Simulation summary

| Compound | Space group | Functional | Volume [Å³ per atom] | measured |
|---|---|---|---|---|
| ZnSiO3 | Ibam | DFT (PBE) | 14 | ZnSiO3 (C2/c): volume = 11.05 Å³/atom (diffraction) |